| Formula | Space group | Functional | Remark | net magnetization [Bohr magnetons per atom] | observed |
|---|---|---|---|---|---|
| tetragonal DyOCl | P4/nmm | r²SCAN+rVV10 | 4f moments left out | 0.00 | saturation moment per atom 3.067 μB (tetragonal PbFCl-type, single crystal, in a saturating field, along a, 2 K, magnetometry) |
| hexagonal Sc2O2Se | P6_3/mmc | DFT (r2SCAN) | - | 0.00 | - |